First-principles data

compound & symmetry & case & functional & remark & result & experiment \\
\hline
InBNP & P3m1, trigonal & - & PET-OMAD-S (machine-learned potential) & - & elastic constant C44 41.78 GPa; Poisson's ratio (Hill average) 0.287; longitudinal speed of sound in a polycrystal 6.511 km/s; transverse speed of sound in a polycrystal 3.558 km/s; elastic Debye temperature 493.1 K & - \\
TaNbW2 & P4/mmm, tetragonal & - & MACE-MPA-0 (machine-learned potential) & - & elastic constant C44 69.95 GPa; Poisson's ratio (Hill average) 0.355; longitudinal speed of sound in a polycrystal 5.102 km/s; transverse speed of sound in a polycrystal 2.421 km/s; elastic Debye temperature 314.8 K & - \\
kotulskite (PdTe) & P63/mmc & - & SevenNet-0 (machine-learned potential) & - & elastic constant C44 10.67 GPa; Poisson's ratio (Hill average) 0.467; longitudinal speed of sound in a polycrystal 3.475 km/s; transverse speed of sound in a polycrystal 0.865 km/s; elastic Debye temperature 104.5 K & Debye temperature = 213 K (NiAs-type hexagonal, single crystal, calorimetric, low-temperature specific heat) \\
BaHg & R-3m, rhombohedral & - & PET-OMAD-S (machine-learned potential) & - & elastic constant C44 13.05 GPa; highest zone-centre vibration of the computed cell 76.70 cm⁻¹; Poisson's ratio (Hill average) 0.276; longitudinal speed of sound in a polycrystal 2.360 km/s; transverse speed of sound in a polycrystal 1.313 km/s; elastic Debye temperature 133.9 K & - \\
Mo3Ni & Pm-3m & - & DFT (LDA) & - & elastic constant C44 156.9 GPa; Poisson's ratio (Hill average) 0.351; longitudinal speed of sound in a polycrystal 6.197 km/s; transverse speed of sound in a polycrystal 2.973 km/s; elastic Debye temperature 415.6 K & - \\
α-Ta2C & P-3m1 & at 6 GPa & PET-OMAD-S (machine-learned potential) & - & elastic constant C44 100.5 GPa; Poisson's ratio (Hill average) 0.302; longitudinal speed of sound in a polycrystal 5.170 km/s; transverse speed of sound in a polycrystal 2.753 km/s; elastic Debye temperature 387.0 K & - \\
Pd2GeSi & P4/mmm, tetragonal & - & DFT-r2SCAN & - & elastic constant C44 -26.30 GPa; Drude plasma energy (mean over directions) 6.778 eV; Drude plasma energy (in the basal plane) 6.774 eV; Drude plasma energy (along c) 6.785 eV; resistivity times mean free path, ρλ (mean over directions) 8.975 10⁻¹⁶ Ω m²; resistivity times mean free path, ρλ (in the basal plane) 9.159 10⁻¹⁶ Ω m² & - \\
NbWCo6 & P-6m2, hexagonal & - & PET-OMat-S (machine-learned potential) & - & elastic constant C44 109.1 GPa; Poisson's ratio (Hill average) 0.278; longitudinal speed of sound in a polycrystal 6.032 km/s; transverse speed of sound in a polycrystal 3.347 km/s; elastic Debye temperature 487.8 K & - \\
SiGe & P-3m1, trigonal & (0001)-plane biaxial strain: +3% & DFT-PBEsol & - & elastic constant C44 40.98 GPa; energy relative to the unstrained cell 21.93 meV/atom; mean in-plane stress, positive in tension 5.321 GPa; Poisson's ratio (Hill average) 0.194; longitudinal speed of sound in a polycrystal 5.888 km/s; transverse speed of sound in a polycrystal 3.630 km/s & - \\
Ag & Fm-3m, cubic & - & DFT-PBEsol & - & elastic constant C44 53.59 GPa; Poisson's ratio (Hill average) 0.365; longitudinal speed of sound in a polycrystal 3.920 km/s; transverse speed of sound in a polycrystal 1.807 km/s; elastic Debye temperature 237.4 K & C44 = 44 GPa (fcc, single crystal), Poisson's ratio = 0.37 (polycrystal, 295 K), longitudinal speed of sound = 3.65 km/s (polycrystal, 295 K), transverse speed of sound = 1.6 km/s (isotropic), Debye temperature = 225 K (fcc) \\
scheelite-type ZrGeO4 & - & - & PET-OMAD-S (machine-learned potential) & - & elastic constant C44 73.64 GPa; Poisson's ratio (Hill average) 0.319; longitudinal speed of sound in a polycrystal 7.452 km/s; transverse speed of sound in a polycrystal 3.840 km/s; elastic Debye temperature 586.7 K & - \\
TiTaSi2 & P4/mmm, tetragonal & - & MACE-MPA-0 (machine-learned potential) & - & elastic constant C44 39.92 GPa; Poisson's ratio (Hill average) 0.248 & - \\
CaCdC2O6 & R-3, rhombohedral & - & PET-OMAD-S (machine-learned potential) & - & elastic constant C44 34.69 GPa; Poisson's ratio (Hill average) 0.338; longitudinal speed of sound in a polycrystal 5.897 km/s; transverse speed of sound in a polycrystal 2.920 km/s; elastic Debye temperature 428.8 K & - \\
CsCl-type YAg & - & - & DFT (LDA) & - & elastic constant C44 40.31 GPa; Poisson's ratio (Hill average) 0.322; longitudinal speed of sound in a polycrystal 4.152 km/s; transverse speed of sound in a polycrystal 2.128 km/s; elastic Debye temperature 252.3 K & C44 = 37.2 GPa (300 K, experiment quoted from Morris et al. 2004) \\
LuCuS2 & P3m1, trigonal & - & PET-OMAD-S (machine-learned potential) & - & elastic constant C44 10.00 GPa; Poisson's ratio (Hill average) 0.384; longitudinal speed of sound in a polycrystal 3.948 km/s; transverse speed of sound in a polycrystal 1.714 km/s; elastic Debye temperature 217.0 K & - \\
SnPb2S2Se & I4/mmm & - & DFT-PBEsol & - & elastic constant C44 16.80 GPa; Poisson's ratio (Hill average) 0.276; longitudinal speed of sound in a polycrystal 3.688 km/s; transverse speed of sound in a polycrystal 2.051 km/s; elastic Debye temperature 230.3 K & - \\
L12 ZrIr3 & Pm-3m, cubic & - & DFT-PBEsol & - & elastic constant C44 220.5 GPa; Poisson's ratio (Hill average) 0.266; longitudinal speed of sound in a polycrystal 5.358 km/s; transverse speed of sound in a polycrystal 3.026 km/s; elastic Debye temperature 404.3 K & - \\
Mo3Ag & Pm-3m, cubic & - & DFT-PBEsol & - & elastic constant C44 164.4 GPa; Drude plasma energy (mean over directions) 6.774 eV; resistivity times mean free path, ρλ (mean over directions) 7.415 10⁻¹⁶ Ω m²; Poisson's ratio (Hill average) 0.324; longitudinal speed of sound in a polycrystal 5.927 km/s; transverse speed of sound in a polycrystal 3.026 km/s & - \\
SrHCl & P4/nmm, tetragonal & - & PET-OMAD-S (machine-learned potential) & - & elastic constant C44 27.79 GPa; Poisson's ratio (Hill average) 0.255; longitudinal speed of sound in a polycrystal 4.514 km/s; transverse speed of sound in a polycrystal 2.588 km/s; elastic Debye temperature 322.1 K & - \\
ScSe & Fm-3m, cubic & lattice fixed to that of ScS & DFT-r2SCAN & - & elastic constant C44 29.45 GPa; Drude plasma energy (mean over directions) 6.760 eV; resistivity times mean free path, ρλ (mean over directions) 8.849 10⁻¹⁶ Ω m²; Poisson's ratio (Hill average) 0.318 & - \\
TaRuRhAl & P4mm & - & PET-OMat-S (machine-learned potential) & - & elastic constant C44 89.98 GPa; Poisson's ratio (Hill average) 0.346; longitudinal speed of sound in a polycrystal 5.148 km/s; transverse speed of sound in a polycrystal 2.495 km/s; elastic Debye temperature 339.7 K & - \\
GaAlPSb & P3m1 & - & PET-OMAD-S (machine-learned potential) & - & elastic constant C44 26.24 GPa; Poisson's ratio (Hill average) 0.284; Vickers hardness (empirical estimate) 4.808 GPa; longitudinal speed of sound in a polycrystal 4.961 km/s; transverse speed of sound in a polycrystal 2.724 km/s; elastic Debye temperature 312.9 K & - \\
SnCu & P63/mmc & on the lattice of AlCu & PET-MAD-S 1.6 (machine-learned potential) & - & elastic constant C44 56.85 GPa; Poisson's ratio (Hill average) 0.411; longitudinal speed of sound in a polycrystal 5.984 km/s; transverse speed of sound in a polycrystal 2.320 km/s; elastic Debye temperature 330.6 K & - \\
CaCu2Si2 & I4/mmm, tetragonal & - & PET-OMAD-S (machine-learned potential) & - & elastic constant C44 70.77 GPa; Poisson's ratio (Hill average) 0.240; longitudinal speed of sound in a polycrystal 6.114 km/s; transverse speed of sound in a polycrystal 3.577 km/s; elastic Debye temperature 471.5 K & - \\
YAlN2 & P3m1, trigonal & - & PET-OMAD-S (machine-learned potential) & - & elastic constant C44 14.16 GPa; Poisson's ratio (Hill average) 0.404; longitudinal speed of sound in a polycrystal 6.155 km/s; transverse speed of sound in a polycrystal 2.473 km/s; elastic Debye temperature 345.2 K & - \\
graphite (C) & P63/mmc & +1% biaxial strain in the (0001) plane & rev-vdW-DF2 & - & elastic constant C44 11.44 GPa; energy relative to the unstrained cell 6.025 meV/atom; mean in-plane stress, positive in tension 11.91 GPa; Poisson's ratio (Hill average) 0.177 & unstrained C (P63/mmc): C44 = 4.95 GPa (single crystal, 300 K); unstrained C (graphite, P63/mmc): Poisson's ratio = 0.31 (polycrystal, 298 K, isotropic graphite, extrapolated to zero porosity) \\
alpha-Mg3Sb2 & - & 1 GPa & DFT-PBEsol & - & elastic constant C44 18.36 GPa; Poisson's ratio (Hill average) 0.320; longitudinal speed of sound in a polycrystal 4.298 km/s; transverse speed of sound in a polycrystal 2.212 km/s; elastic Debye temperature 251.3 K & Mg3Sb2 (P-3m1) at ambient pressure: longitudinal speed of sound = 3.79 km/s, transverse speed of sound = 1.984 km/s (polycrystal, resonant ultrasound spectroscopy), Debye temperature = 241 K (single crystal, calorimetric, T^3 term of low-temperature heat capacity) \\
Al4P3As & R3m, rhombohedral & - & GFN1-xTB (tight binding) & - & elastic constant C44 30.89 GPa; Poisson's ratio (Hill average) 0.280; Vickers hardness (empirical estimate) 5.364 GPa; longitudinal speed of sound in a polycrystal 6.606 km/s; transverse speed of sound in a polycrystal 3.650 km/s; elastic Debye temperature 435.7 K & - \\
L12 LuPt3 & Pm-3m & - & DFT-PBEsol & - & elastic constant C44 119.2 GPa; Poisson's ratio (Hill average) 0.303; longitudinal speed of sound in a polycrystal 4.188 km/s; transverse speed of sound in a polycrystal 2.225 km/s; elastic Debye temperature 291.9 K & - \\
TaVWC2 & R3m, rhombohedral & - & PET-OMat-S (machine-learned potential) & - & elastic constant C44 132.4 GPa; Poisson's ratio (Hill average) 0.282; longitudinal speed of sound in a polycrystal 5.990 km/s; transverse speed of sound in a polycrystal 3.302 km/s; elastic Debye temperature 484.0 K & - \\
Cu2InAlO4 & R-3m, rhombohedral & - & PET-OMat-S+D3(BJ) (machine-learned potential) & - & elastic constant C44 18.41 GPa; Poisson's ratio (Hill average) 0.365; longitudinal speed of sound in a polycrystal 5.894 km/s; transverse speed of sound in a polycrystal 2.719 km/s; elastic Debye temperature 399.9 K & - \\
ZrMoN2 & P-6m2, hexagonal & - & MACE-MPA-0 (machine-learned potential) & doubtful: it relaxed to a cell whose proportions differ from the given one's by over 8% & elastic constant C44 116.2 GPa; Poisson's ratio (Hill average) 0.324; longitudinal speed of sound in a polycrystal 6.526 km/s; transverse speed of sound in a polycrystal 3.332 km/s; elastic Debye temperature 497.1 K & - \\